Task: estimate the r²SCAN result for SrFeO₂ (space group Cmcm, orthorhombic).
Answer: largest atomic moment 3.29 μB, magnetisation 0.00 T and lead of parallel spins over the best other order -111 meV per magnetic atom
Experimentally, SrFeO2 (P4/mmm) has an ordered moment of 3.6 μB (for Fe, 10 K, neutron powder diffraction).

Q: What does r²SCAN give for MgFeGa (space group P4/nmm, tetragonal)?
A: The largest atomic moment is 2.64 μB, the magnetisation is 0.00 T, the size of the spin polarisation at Fermi level is 0.00 % and the lead of parallel spins over the best other order is -20 meV per magnetic atom.

Task: estimate the r²SCAN result for ScFeGe (space group Pnnm, orthorhombic).
Answer: largest atomic moment 2.57 μB, magnetisation 0.00 T, size of the spin polarisation at Fermi level 0.00 % and lead of parallel spins over the best other order -87 meV per magnetic atom
In experiments on ScFeGe (P-62m), the ordered moment is 0.53 μB (for Fe, at 4 K, by neutron diffraction, on a single crystal).

Task: estimate the r²SCAN result for GeMoO₄ (space group C2/m, monoclinic).
Answer: largest atomic moment 0.31 μB, magnetisation 0.00 T, size of the spin polarisation at Fermi level 0.00 % and lead of parallel spins over the best other order -5 meV per magnetic atom

Task: estimate the r²SCAN result for Zn9Fe3N8 (space group P-1).
Answer: largest atomic moment 3.20 μB, magnetisation 0.00 T, size of the spin polarisation at Fermi level 0.00 % and lead of parallel spins over the best other order -80 meV per magnetic atom

Task: estimate the r²SCAN result for Sr₂CoN₂ (space group I4/mmm, tetragonal).
Answer: largest atomic moment 2.06 μB, magnetisation 0.00 T and lead of parallel spins over the best other order -11 meV per magnetic atom

Q: What does r²SCAN give for Y₂Ti₂Si₃ (space group P2₁/c, monoclinic)?
A: The largest atomic moment is 1.10 μB, the magnetisation is 0.00 T, the size of the spin polarisation at Fermi level is 0.00 % and the lead of parallel spins over the best other order is -30 meV per magnetic atom.

Q: What does r2SCAN+U give for LiMgZnCoMn2O8 (space group Pmn21)?
A: The largest atomic moment is 2.61 μB, the magnetisation is 0.00 T and the lead of parallel spins over the best other order is -2 meV per magnetic atom.

Q: What does r2SCAN+rVV10 give for Cu3VO6 (space group P-1)?
A: The largest atomic moment is 0.84 μB and the magnetisation is 0.00 T.

Q: What does r2SCAN+rVV10 give for NiCoMoS4 (space group P3m1)?
A: The largest atomic moment is 1.59 μB, the magnetisation is 0.00 T and the size of the spin polarisation at Fermi level is 0.00 %.

Task: estimate the r²SCAN result for Sc₂ZrCoPd₈ (space group P4/mmm, tetragonal) (remark: the magnetic order is undecided).
Answer: largest atomic moment 1.82 μB, magnetisation 0.11 T and size of the spin polarisation at Fermi level 39 %

Q: What does r2SCAN+rVV10 give for BiCu₄O₄ (space group P1, triclinic)?
A: The largest atomic moment is 0.60 μB, the magnetisation is 0.00 T and the lead of parallel spins over the best other order is -40 meV per magnetic atom.